Ru4GeSi3 (space group R3), uniaxial ε_[0001] = +2.4%, ε_⊥ = 0; HSE06@PBE (remark: doubtful: the step to a band edge, which was taken from another method's bands, may not hold here); calculated lowest direct band-gap energy E_dir 0.353 eV
V2O5 (vanadium(V) oxide) (space group C2/m); PBE0; calculated lowest direct band-gap energy E_dir 3.204 eV [experiment: V2O5 (Pmmn): smallest direct gap = 2.3 eV (powder, diffuse reflectance)]
Rb3NbO8 (space group I-42m); HSE06@PBE; calculated lowest direct band-gap energy E_dir 5.244 eV
AlH3 (alane) (space group R-3c), -1.6% biaxial strain parallel to (0001); LDA; calculated lowest direct band-gap energy E_dir 2.329 eV [experiment: unstrained AlH3 (R-3c): optical gap = 3.72 eV (powder, UV-vis diffuse reflectance absorption edge)]
NaPt2S3 (space group R-3m); GW (G0W0 from PBEsol); calculated lowest direct band-gap energy E_dir 1.718 eV
Mg4SnSiO8 (space group P3m1); HSE06; calculated lowest direct band-gap energy E_dir 4.734 eV
BaSrCdAs2 (space group P3m1), same cell size and shape as BaSrZnAs2; PBE (remark: doubtful: the gap is so narrow that the bands may be crossed or inverted); calculated lowest direct band-gap energy E_dir 0.077 eV
MgHgSe2 (space group R3m), +1.6% biaxial strain in the (0001) plane; HSE06@PBE; calculated lowest direct band-gap energy E_dir 0.896 eV